How well do first-principles methods describe C3H4N2OS (P21/c)?

Volume
- calculated, r2SCAN+rVV10: 10.1 Å³/atom
- experiment: 10.45 Å³/atom (128 K, diffraction)